| Compound | Symmetry | Case | Method | Remark | Result | experiment |
|---|---|---|---|---|---|---|
| Nb2Pt | I4/mcm | - | SevenNet-0 (machine-learned potential) | without LO-TO splitting | maximum zone-center phonon frequency (no LO-TO splitting) 202 cm⁻¹ | - |
| FeOCl-type HfNCl | - | - | vdW-DF3-opt1 | - | calculated lowest direct bandgap 2.146 eV | HfNCl (R-3m): smallest direct gap = 4.0 eV (powder, optical spectroscopy) |
| hafnium nickel germanide Hf6NiGe2 | P-62m | +1% uniaxial strain along [0001] | r²SCAN | - | volume per atom 19 Å3/atom | - |
| magnesium mercury sulfide MgHg2S3 | Cmc21 | - | GGA-PBEsol | doubtful | direction-averaged optical dielectric constant 7.333; κ_l,avg (300 K) 1.096 W/(m·K); κ_l,avg (300 K, no isotope scattering) 1.101 W/(m·K); directionally averaged long-wavelength refractive index 2.708 | - |
| sodium yttrium ruthenium hydride NaYRuH6 | F-43m | -2.4% biaxial strain in the (111) plane, other dimensions held | B3LYP | - | calculated lowest direct bandgap 4.478 eV | - |
| LiYAuTl | F-43m | - | LDA | without LO-TO splitting | maximum zone-center phonon frequency (no LO-TO splitting) 309 cm⁻¹ | - |
| Mg3HgO4 | P-6m2 | - | GGA-PBEsol | - | volume per atom 13 Å3/atom | - |
| IrIn2 | P4/mmm | - | LAK | - | ΔE_f -0.2 eV per atom | - |
| Sc-Sn compound ScSn2 | Cmcm | - | optB86b-vdW | doubtful: it includes the strain energy of another functional's geometry | ΔE_f -0.5 eV per atom | - |
| rubidium potassium sodium phosphide RbKNaP | P63mc | - | PET-OMAD-S (machine-learned potential) | - | ΔE_f -0.3 eV per atom | - |
| antiperovskite La3InO | Pm-3m | +0.75% uniaxial strain along [110] | SevenNet-l3i5 (machine-learned potential) | - | volume per atom 27 Å3/atom | - |
| ordered Sr0.5Ba0.5O2 | C2/m | - | vdW-DF2 | - | volume per atom 16 Å3/atom | - |
| BaAuSi2P3 | P21/m | - | AM05 | - | ΔE_f -0.5 eV per atom | - |
| Sn2AsTe | R-3m | - | SevenNet-0 (machine-learned potential) | - | elastic modulus C44 34.95 GPa; Poisson's ratio ν_H in the Hill approximation 0.252; polycrystalline longitudinal sound velocity 3.276 km/s; polycrystalline shear wave velocity 1.887 km/s; Debye temperature (elastic) 204.6 K | - |
| bismuth silver gallium sulfide BiAg2GaS4 | I-4 | - | MS-B86bl | - | ΔE_f -0.2 eV per atom | - |
| niobium platinum silicide NbPtSi2 | P4/nmm | - | LDA (VWN) | - | calculated energy gap 0.0 eV | - |